Calculated properties

NiPdTe2 (space group P-1); HSE06; theoretical Eg 0.00 eV
Cs5RbH6 (space group C2/m); HSE06; theoretical Eg 3.28 eV
ordered Rb0.5Li0.5PuSe2 (space group Cmcm); r2SCAN+rVV10; theoretical Eg 0.69 eV
C11H10ClN3O (space group P-1); HSE06; theoretical Eg 4.37 eV
CeNiV2O8 (space group P-3m1); r2SCAN+U; theoretical Eg 1.70 eV
C17H17N3O2S (space group P2_1); HSE06; theoretical Eg 4.50 eV
AgMnBr5 (space group P1); HSE06; theoretical Eg 0.91 eV
C12H15ClO3 (space group P2_1); HSE06; theoretical Eg 5.37 eV
Dy4Rh7Ge6 (space group Im-3m); r²SCAN (remark: 4f levels left out); theoretical Eg 0.00 eV
NaLi2YCl6 (space group R3); HSE06; theoretical Eg 6.62 eV
PdPtAuIn (space group F-43m); HSE06; theoretical Eg 0.00 eV
Co5(TeO3)4Cl2 (space group C2/c); r2SCAN+U+rVV10; theoretical Eg 3.20 eV
IrSi3P3 (space group P2_1); r²SCAN; theoretical Eg 1.65 eV [observed: IrSi3P3 (Cm): smallest direct gap 1.8 eV (powder, diffuse reflectance)]
Ca2AuP (space group R3m); HSE06; theoretical Eg 0.69 eV
KTi2V3O12 (space group R-3c); HSE06; theoretical Eg 3.56 eV
BaGa2GeO6 (space group C2/c); HSE06; theoretical Eg 4.32 eV
Pr2Ta2O7Cl2 (space group C2/m); GW (G₀W₀@r2SCAN) (remark: 4f levels left out); theoretical Eg 5.03 eV
Pd8Au2Sn (space group C2/m); HSE06; theoretical Eg 0.00 eV
C24H22Br6N4O2Pt (space group P-1); r2SCAN+rVV10; theoretical Eg 2.14 eV
SrCaSe2 (space group R-3m); HSE06; theoretical Eg 2.99 eV
Ca4Pt3 (space group R-3m); r²SCAN; theoretical Eg 0.00 eV
C14H12Cl2Te2 (space group C2/c); r2SCAN+rVV10; theoretical Eg 2.23 eV
CaCoF4 (space group I4_1/a); r2SCAN+U; theoretical Eg 4.73 eV
CsNp(SO4)2 (space group P21/c); r2SCAN+U; theoretical Eg 3.02 eV
ThPaSbN2 (space group I4mm); r²SCAN; theoretical Eg 0.43 eV
K2FeGeTe4 (space group I-42m); HSE06; theoretical Eg 1.00 eV
C11H16N4O2S (space group P-1); HSE06; theoretical Eg 4.12 eV
LiCdN (space group R3m); r²SCAN; theoretical Eg 0.00 eV
MgBeTe2 (space group I-42d); GW (G₀W₀@r2SCAN); theoretical Eg 3.53 eV
LaGaI (space group P-3m1); HSE06; theoretical Eg 0.00 eV
Y2MnPt7P3 (space group I-4m2); r²SCAN; theoretical Eg 0.00 eV
RbTlY2S4 (space group P-6m2); HSE06; theoretical Eg 2.79 eV